Calculated properties

[r2SCAN meta-GGA] ScGaIn2S6 (space group Pm), using the ScGaBi2S6 cell parameters: lowest zone-center optical phonon frequency (negative if imaginary) = 28.73 cm^-1, average electronic part of the relative permittivity = 5.488, directionally averaged long-wavelength refractive index = 2.343
[DFT (PBEsol)] Ga4AlSbAs4 (space group R3m) (remark: without LO-TO splitting): highest optical phonon frequency at Γ = 339 cm^-1
[DFT (PBEsol)] Ag2CoBr4 (space group I-42m): harmonic mean of the directional hole effective masses = 1.499 mₑ, Hill-averaged shear modulus G_H = 4.51 GPa, Young's modulus E in the Hill approximation = 12.16 GPa, elastic stiffness constant C11 = 16.85 GPa, elastic stiffness constant C12 = 9.83 GPa, elastic stiffness constant C13 = 12.83 GPa
[HSE06+BSE] KBa2BiO5 (space group Immm), -3% biaxial strain in the (010) plane, other dimensions held: lowest direct exciton binding energy = 0.906 eV
[r2SCAN+rVV10] CsCl-type YCu: N(E) within ~0.4 eV of E_F = 0.605 states/eV per atom
[DFT (PBEsol)] CuBC4N4 (space group P-43m), ε_[001] = -1.5%, uniaxial: average volume per atom = 15.5 Å3/atom
[DFT (PBEsol)] LaYS2 (space group R3m): bulk modulus B = 90 GPa
[HSE06 hybrid DFT] Ni2CuAl (space group I4/mmm): ΔH_f = -0.39 eV per atom [expt.: Ni2CuAl (alloy, Pm-3m): formation enthalpy -155.6 kJ/mol (high-temperature direct reaction calorimetry)]